Computed values

formula & symmetry & case & observed & method & remark & result \\
\hline
ordered In$_{0.5}$Ga$_{0.5}$Se$_{0.5}$Te$_{0.5}$ & R3m, rhombohedral & mercury-for-indium substitution, under -2.4% of biaxial strain in the (0001) plane (on the ordered crystal's own axes), 25% Hg & - & LDA & - & theoretical largest gap near E$_F$ 0.335 eV; theoretical HOMO-LUMO gap 0.000 eV \\
SnHfO$_4$ & Cmmm, orthorhombic & neutral oxygen vacancy (next to 1 Hf and 2 Sn), 24-atom cell & - & HSE06@PBE & - & theoretical largest gap near E$_F$ 1.852 eV; theoretical HOMO-LUMO gap 1.852 eV \\
wurtzite magnesium telluride & P6$_3$mc, hexagonal & indium-for-magnesium substitution, 1 in 18 & undoped MgTe (β, wurtzite, P63mc): band gap = 3.49 eV (direct) & LDA & - & theoretical largest gap near E$_F$ 1.303 eV; theoretical HOMO-LUMO gap 0.000 eV \\
cubic Cs$_{4}$ZnCl$_{6}$ & Im-3m & S-for-Cl substitution (S$_{Cl}$), 1 in 18 & - & HSE06 & - & theoretical largest gap near E$_F$ 2.512 eV; theoretical HOMO-LUMO gap 1.846 eV; net spin magnetic moment per cell 1 μB; maximum site-projected spin moment 0.515 μB \\
sinoite (disilicon dinitride oxide) & - & - & - & PBEsol & - & theoretical largest gap near E$_F$ 4.934 eV; theoretical HOMO-LUMO gap 4.934 eV \\
ordered Hf$_{0.5}$Zr$_{0.5}$O$_2$ & P$\bar{4}$m2, tetragonal & neutral zirconium self-interstitial, 24-atom cell & - & HSE06 & - & theoretical largest gap near E$_F$ 2.702 eV; theoretical HOMO-LUMO gap 1.755 eV \\
alpha-quartz GeO2 & P3121 & neutral Ge vacancy, 27-atom cell & undoped GeO2 (hexagonal, quartz type, P3121): band gap = 6.6 eV & PBE0@PBE & doubtful & theoretical largest gap near E$_F$ 1.507 eV \\
ordered W$_{0.5}$Mo$_{0.5}$S$_{0.5}$Te$_{1.5}$ & P3m1, trigonal & - & - & SCAN & - & theoretical largest gap near E$_F$ 0.557 eV; theoretical HOMO-LUMO gap 0.557 eV \\
zinc-blende cadmium monosulfide & F$\bar{4}$3m, cubic & chlorine-for-sulfur substitution, 1 in 16 & undoped CdS (cubic, F-43m): band gap = 2.5 eV (298 K) & AM05 & - & theoretical largest gap near E$_F$ 1.189 eV; theoretical HOMO-LUMO gap 0.000 eV \\
molybdenum sulfoselenide (MoSeS) & P$\bar{3}$m1, trigonal & - & MoSeS (P3m1): band gap = 1.96 eV (film, 1 layer, 13 K, scanning tunnelling spectroscopy) & PBE0 & - & theoretical largest gap near E$_F$ 1.764 eV; theoretical HOMO-LUMO gap 1.764 eV \\
H4FeO2Cl2 & C2/m & neutral Fe vacancy, 36-atom cell & - & PBE & - & theoretical largest gap near E$_F$ 0.553 eV; theoretical HOMO-LUMO gap 0.000 eV \\
Al$_2$GaPAs$_2$ & Pm, monoclinic & - & - & LDA & - & theoretical largest gap near E$_F$ 1.270 eV; theoretical HOMO-LUMO gap 1.270 eV \\
W$_4$S$_3$O$_5$ & - & neutral oxygen vacancy (site 4 of 4) in a sheet, 36-atom cell & - & r2SCAN & - & theoretical largest gap near E$_F$ 0.984 eV; theoretical HOMO-LUMO gap 0.984 eV \\
MoW$_2$S$_5$Te & Cm, monoclinic & neutral sulfur vacancy (site 2 of 5), 27-atom cell & - & r2SCAN+D3(BJ) & - & theoretical largest gap near E$_F$ 0.503 eV; theoretical HOMO-LUMO gap 0.503 eV \\
ZrGe$_3$O$_8$ & Pmmm, orthorhombic & - & - & PBE0@PBE & - & theoretical largest gap near E$_F$ 3.755 eV; theoretical HOMO-LUMO gap 3.755 eV \\
ordered Na$_{0.5}$Li$_{0.5}$NbO$_3$ & R3, rhombohedral & - & - & PBE & - & theoretical largest gap near E$_F$ 4.077 eV; theoretical HOMO-LUMO gap 4.077 eV \\
CoVSi & F$\bar{4}$3m, cubic & iron-for-cobalt substitution, 1 in 16 & - & PBEsol & - & theoretical largest gap near E$_F$ 0.431 eV; theoretical HOMO-LUMO gap 0.000 eV \\
manganous sulfide (MnS) & R$\bar{3}$m, rhombohedral & iron-for-manganese substitution, 1 in 14 & - & LDA & doubtful & theoretical largest gap near E$_F$ 0.223 eV \\
BiSbSe$_2$Te & Cm, monoclinic & chlorine-for-selenium substitution (site 1 of 4), 1 in 12 & undoped BiSbSe2Te (tetradymite solid solution, R-3m): band gap = 0.3 eV (77 K, scanning tunneling spectroscopy) & r2SCAN+D3(BJ) & - & theoretical largest gap near E$_F$ 0.684 eV; theoretical HOMO-LUMO gap 0.000 eV \\
t-barium tin tetrafluoride & - & - & - & LDA & - & theoretical largest gap near E$_F$ 3.417 eV; theoretical HOMO-LUMO gap 3.417 eV \\
GeSi9 & Imm2 & - & - & HSE06 & - & theoretical largest gap near E$_F$ 1.265 eV; theoretical HOMO-LUMO gap 1.265 eV \\
In$_3$Sc$_2$Y$_3$N$_8$ & Pm, monoclinic & - & - & PBE & - & theoretical largest gap near E$_F$ 1.236 eV; theoretical HOMO-LUMO gap 1.236 eV \\
cobalt triantimonide skutterudite & - & - & band gap = 0.23 eV (skutterudite) & HSE06 & - & theoretical largest gap near E$_F$ 0.659 eV; theoretical HOMO-LUMO gap 0.659 eV \\
AlIn$_2$P$_3$ & P3m1, trigonal & - & - & LDA & - & theoretical largest gap near E$_F$ 0.986 eV; theoretical HOMO-LUMO gap 0.986 eV \\
1T-HfS2 & P-3m1 & under -1% of biaxial strain in the (0001) plane & unstrained HfS2 (1T layered, P-3m1): band gap = 2.0 eV & r2SCAN & - & theoretical largest gap near E$_F$ 1.101 eV; theoretical HOMO-LUMO gap 1.101 eV \\
Zn2SSe & P3m1 & neutral Se vacancy, under -3% of biaxial strain in the (0001) plane, 36-atom cell & - & HSE06 & - & theoretical largest gap near E$_F$ 2.931 eV; theoretical HOMO-LUMO gap 2.931 eV \\
PbLi$_4$Se$_2$I$_2$ & P4/mmm, tetragonal & sulfur-for-iodine substitution (8-fold site), 25% S & - & HSE06 & - & theoretical largest gap near E$_F$ 1.076 eV; theoretical HOMO-LUMO gap 0.000 eV; net spin magnetic moment per cell 1 μB; maximum site-projected spin moment 0.134 μB \\
velikite (SnHgCu$_2$S$_4$) & - & - & band gap = 0.9 eV (powder, diffuse reflectance) & B3LYP & - & theoretical largest gap near E$_F$ 0.835 eV; theoretical HOMO-LUMO gap 0.835 eV \\
2H-silver gallate & - & neutral gallium vacancy, 32-atom cell & undoped AgGaO2 (α, delafossite, R-3m): band gap = 2.38 eV & PBE & - & theoretical largest gap near E$_F$ 0.440 eV; theoretical HOMO-LUMO gap 0.000 eV \\
zinc-blende boron monoarsenide & - & - & band gap = 1.8 eV (approximate value) & PBEsol & doubtful: the k-points may have missed a band edge, or a crossing of bands & theoretical largest gap near E$_F$ 1.192 eV; theoretical HOMO-LUMO gap 1.192 eV \\
ordered Hf$_{0.5}$Zr$_{0.5}$SSe & P3m1, trigonal & arsenic-for-sulfur substitution (next to 3 Zr), 1 in 8 & - & HSE06 & - & theoretical largest gap near E$_F$ 0.620 eV; theoretical HOMO-LUMO gap 0.000 eV \\
aluminum(III) oxide (Al$_2$O$_3$) & R3m, rhombohedral & under -2% of biaxial strain in the (0001) plane & unstrained Al2O3 (α, R-3c): band gap = 8.8 eV (direct) & r2SCAN & - & theoretical largest gap near E$_F$ 5.196 eV; theoretical HOMO-LUMO gap 5.196 eV \\